Computed values

Compound & Symmetry & Case & Theory & Remark & Result & expt. \\
\hline
Co2NiSi6 & P-3m1 & zinc on the nickel site, sublattice concentration 1/4 & PBE & doubtful & average DOS within approximately ±0.4 eV of the Fermi level 0.214 states/eV per atom & - \\
gold diantimonide & Pa-3 & (001)-oriented surface, 6.7 Å thick & PBEsol & - & work function 4.57 eV & - \\
HfTiV2O8 & Pm & - & PBE & - & maximum local spin moment 0.703 μB; mixing energy relative to TiVO4 and HfVO4 in the P21/m structure 5.971 meV atom⁻¹ & - \\
yttria & R-3c & (0001)-oriented surface, 5.0 Å thick & HSE06@PBE & - & theoretical minimum vertical band gap 3.863 eV & bulk Y2O3 (Ia-3): band gap = 5.6 eV (approximate value) \\
zirconium titanate & Cm & - & LDA & - & theoretical max. energy gap near E_F 2.505 eV; theoretical highest occupied to lowest unoccupied eigenvalue gap 2.505 eV & ZrTiO4 (alloy, Pbcn): band gap = 3.65 eV (diffuse reflectance at room temperature) \\
MoAl2 & Cmmm & - & r²SCAN & - & lattice constant a 4.100 Å; lattice parameter b 12.04 Å; unit-cell parameter c 3.652 Å & - \\
HfZr3N4 & Cmmm & - & PBEsol & - & average DOS within approximately ±0.4 eV of the Fermi level 0.330 states/eV per atom & - \\
WMoSi4 & Cmme & (110)-oriented surface, 3.9 Å thick & rSCAN & - & average DOS within approximately ±0.2 eV of the Fermi level 0.554 states/eV per atom & - \\
InAlAsSb & P222_1 & (110)-oriented surface, 13.1 Å thick & PBE & - & theoretical energy gap 0.83 eV & - \\
ReMoS2Se2 & C2/m & - & PBE+D3(BJ) & - & average DOS within approximately ±0.4 eV of the Fermi level 0.403 states/eV per atom & - \\
marshite (copper iodide) & - & (110)-oriented surface, 6.3 Å thick & PBEsol & - & surface energy per unit area 0.11 J/m² & - \\
ilmenite TiFeO3 & R-3 & - & PBE & - & lattice constant a 5.084 Å; unit-cell parameter c 14.10 Å; density ρ 4.790 g/cm3; mean nearest-neighbour distance 1.935 Å; mean interatomic distance between iron and its 6 nearest neighbouring atoms 2.111 Å & a = 5.09, c = 14.07 Å (ilmenite), density = 4.7 g/cm³ (ilmenite) \\
SnPtS4 & P2/m & neutral sulfur on the platinum site, -2.25% biaxial strain in the (001) plane ({10-10} of the parent hexagonal lattice), 24-atom supercell & PBE+D3(BJ) & - & average nearest-neighbor outward relaxation at the defect site 0.185 Å; largest displacement of a host atom 0.592 Å & - \\
L12-ordered NiPd3 & - & - & PBEsol & - & average DOS within approximately ±0.4 eV of the Fermi level 1.536 states/eV per atom; spin polarization ratio near the Fermi energy -39.81 %; shear modulus (VRH average) 69.69 GPa; Young's modulus E in the Hill approximation 187.8 GPa; ω_max(Γ) of the simulation cell 242.0 1/cm; maximum local spin moment 0.795 μB & - \\
Ni3Zn2Sn2 & C2/m & (001)-oriented surface, 14.1 Å thick & LDA & - & work function 4.21 eV & - \\
MoSSe & Cm & 2D sheet, 1-layer-thick film & r2SCAN+D3(BJ) & - & VBM depth below vacuum 5.80 eV & - \\
D022 titanium trialuminide & - & (100)-oriented surface, 11.5 Å thick & MEAM (force field) & - & surface energy per unit area 1.50 J/m² & - \\
Li15Si4 & I-43d & neutral lithium monovacancy (13-fold site), in the lithium-rich limit, using a cell of 38 atoms & PET-OMat-S (machine-learned potential) & - & defect formation energy 1.15 eV & - \\
CdNiO2 & R-3m & - & PBE & - & maximum local spin moment 1.505 μB & - \\
Ca3Hg3As2P & P-62m & - & PET-OMAD-S (machine-learned potential) & - & ω_max(Γ) of the simulation cell 252.4 1/cm & - \\
lanthana & C2/m & at a (11-20) biaxial strain of -4.5% & r²SCAN & - & theoretical max. energy gap near E_F 4.011 eV; theoretical highest occupied to lowest unoccupied eigenvalue gap 4.011 eV & unstrained La2O3 (P-3m1): band gap = 5.4 eV (single crystal, optical absorption edge) \\
L10 PtPd & - & neutral palladium monovacancy, (001)-oriented, in-plane biaxial strain of -0.75%, supercell size 32 atoms & PBE & doubtful & average DOS within approximately ±0.4 eV of the Fermi level 1.519 states/eV per atom & - \\
WTi3C4 & R-3m & Zr substituting for Ti (site 2 of 2), 1 in 12 & r²SCAN & - & ΔE_sub 0.57 eV & - \\
Mg5Ge & R32 & cadmium on the magnesium site (next to 3 Ge and 9 Mg), sublattice concentration 1/20 & PBE & doubtful & average DOS within approximately ±0.4 eV of the Fermi level 0.452 states/eV per atom & - \\
3R-tungsten disulfide & - & 2D sheet, 2L & r2SCAN+D3(BJ) & - & energy of cleavage 0.47 J/m² & - \\
Cd3ZnTeSe3 & R3m & - & PBE & - & polycrystalline longitudinal elastic wave velocity v_l 3.520 km s⁻¹; v_t (polycrystal) 1.751 km s⁻¹; Debye temperature (elastic) 189.0 K & - \\
Au2CuSn3 & P-6m2 & - & PBEsol & - & average DOS within approximately ±0.4 eV of the Fermi level 0.329 states/eV per atom & - \\
WMoGe2Si2 & Cmmm & (010)-oriented surface, 12.1 Å thick & PBE & - & average DOS within approximately ±0.2 eV of the Fermi level 0.437 states/eV per atom & - \\
Cs2Ni3Se4 & Fmmm & (110)-oriented surface, 10.8 Å thick & PET-OMat-S (machine-learned potential) & - & surface energy per unit area 0.56 J/m² & - \\
CoPtNi & P4/nmm & - & SevenNet-0 (machine-learned potential) & - & E_form 0.04 eV atom⁻¹ & - \\
RuCoIrNiSi8 & Pmm2 & - & PBEsol & - & E_form -0.49 eV atom⁻¹ & - \\
Sn2ZrPtS8 & - & sheet & SCAN & - & theoretical energy gap 1.42 eV & - \\